DFT results

* InGaAl2O6 [Cm]: r²SCAN CBM effective mass 0.32 mₑ
* ordered WSe0.25Te1.75 [Pm, monoclinic], -1.5% (001) biaxial strain: PBE+D3(BJ) (remark: doubtful: the average over energy may be far from the value at the Fermi level itself, and can even change the other way) D(E) averaged from about 0.4 eV below to about 0.4 eV above E_F 0.273 states/eV per atom
* orthorhombic tridymite (SiO2) [C2221, orthorhombic], [010] axis strained uniaxially by +1.5%: PBEsol total energy per atom referenced to zero strain 0.586 meV/atom, σ_uniaxial (tensile > 0) 1.005 GPa
* bcc Fe [Im-3m, cubic]: PBE mean atomic volume 11 Å³/atom; vs lab value: volume = 11.64 Å³/atom (10 K, diffraction)
* CuCd [Pm-3m, cubic], +0.5% (001) biaxial strain: LAK mean atomic volume 17 Å³/atom
* VSn2S6 [P-3m1, trigonal], +1% (0001) biaxial strain: PBE+D3(BJ) a-axis lattice constant 3.585 angstrom, lattice constant c 16.83 angstrom, crystallographic density D_x 4.260 g/cm^3, avg. NN distance r_NN 2.518 angstrom, minimum first-shell coordination distance d_min of S 2.431 angstrom, maximum distance from S to its first-shell neighbors 2.561 angstrom
* Na2TaNbO6 [P4mm, tetragonal]: r²SCAN (remark: doubtful) harmonic mean of the directional hole effective masses 1.596 mₑ
* ordered Hf0.25Zr0.75O2 [Amm2, orthorhombic], -1.5% (001) biaxial strain: PET-MAD-S 1.6 (machine-learned potential) total energy per atom referenced to zero strain 9.286 meV/atom, half-trace of the in-plane stress tensor (compression negative) -9.001 GPa
* ordered Sn0.5Ge0.5O2 [P2/c, monoclinic], -1.2% (100) biaxial strain: r²SCAN static ε_r 13
* Pr3CdC [Pm-3m, cubic], constrained to the Pr3AlC lattice: PBE calculated band gap 0.0 eV
* Sc6InN7 [Immm, orthorhombic]: LDA calculated E_g^dir 0.423 eV
* BaSr4V5O15 [P4/mmm, tetragonal]: PBE+U mean atomic volume 12 Å³/atom
* ordered AlAs0.5P0.5 [R3m, rhombohedral]: PBE+D3 formation enthalpy -0.6 eV atom⁻¹
* rocksalt InN, -1.5% (001) biaxial strain: PBEsol (remark: without LO-TO splitting) maximum zone-center phonon frequency (no LO-TO splitting) 329 cm⁻¹; vs lab value: InN (F-43m): highest zone-centre phonon = 457 cm⁻¹ (film, Raman scattering)
* Mn2HgCd [Fm-3m]: RPBE D(E) averaged from about 0.2 eV below to about 0.2 eV above E_F 0.550 states/eV per atom, ⟨v_F⟩ 4.265 10⁵ m/s, maximum local spin moment 3.701 μB
* BaCaCu2O4 [Amm2, orthorhombic]: PBE formation enthalpy -1.6 eV atom⁻¹
* Pd3PtNi8 [C2/m]: PBE magnetization M 0.5 μ_B/atom
* ordered CdS0.5Se0.5 [R3m, rhombohedral]: PBE+D3(BJ) mean atomic volume 27 Å³/atom
* TiSiC2 [R3m, rhombohedral]: PBEsol (remark: without LO-TO splitting) maximum zone-center phonon frequency (no LO-TO splitting) 753 cm⁻¹
* Ni4MgGe [P-6m2, hexagonal]: WC D(E) averaged from about 0.2 eV below to about 0.2 eV above E_F 0.645 states/eV per atom
* ordered SnSe0.5Te0.5 [R-3m, rhombohedral], constrained to the Pb2SeTe lattice: PBE (remark: doubtful: the gap is so narrow that the bands may be crossed or inverted) calculated band gap 0.1 eV
* HfTa2NbSi4 [Pmm2, orthorhombic]: PBE formation enthalpy -0.3 eV atom⁻¹
* Pd3In4Sn [P4mm, tetragonal]: PBE+D3(BJ) formation enthalpy -0.3 eV atom⁻¹
* ZrWMoC2 [R3m, rhombohedral]: PET-OMat-S (machine-learned potential) (remark: without LO-TO splitting) maximum zone-center phonon frequency (no LO-TO splitting) 600 cm⁻¹
* InSb, under uniaxial strain of +2% in the [001] direction, other dimensions fixed: optB88-vdW calculated band gap 0.0 eV; vs lab value: unstrained InSb (sphalerite, F-43m): band gap = 0.17 eV (300 K, direct)
* InBN2 [R3, rhombohedral]: r2SCAN+D3(BJ) mean atomic volume 12 Å³/atom
* ordered Sn0.125Si0.375Ge0.5 [Pm, monoclinic]: PBE formation enthalpy 0.1 eV atom⁻¹
* rock-salt TiN [Fm-3m], +0.75% biaxial strain in the (001) plane: GFN1-xTB (tight binding) total energy per atom referenced to zero strain 1.392 meV/atom, half-trace of the in-plane stress tensor (compression negative) 2.832 GPa
* NiBiSbTe4, sheet: MS2 ionization energy 4.5 eV
* LaScO3 [P3m1, trigonal], 3 GPa: r²SCAN a-axis lattice constant 3.680 angstrom, lattice constant c 5.783 angstrom, crystallographic density D_x 5.677 g/cm^3, avg. NN distance r_NN 2.188 angstrom, minimum first-shell coordination distance d_min of La 2.332 angstrom, maximum distance from La to its first-shell neighbors 2.721 angstrom; vs lab value: LaScO3 (perovskite, Pnma) at ambient pressure: density = 5.786 g/cm³ (from unit-cell volume)
* Ir4Ni2Ge3 [Amm2, orthorhombic]: PBEsol crystallographic density D_x 15.17 g/cm^3, avg. NN distance r_NN 2.482 angstrom, a-axis lattice constant 2.807 angstrom, lattice constant b 12.13 angstrom, lattice constant c 7.097 angstrom, mean distance between the Ir site and its first-shell neighbors 2.658 angstrom
* TiWSn4 [Fdd2], +3% biaxial strain in the (001) plane: PBEsol maximum distance from W to its first-shell neighbors 2.969 angstrom, out-of-plane strain ε_⊥ for the (001) orientation -2.005 %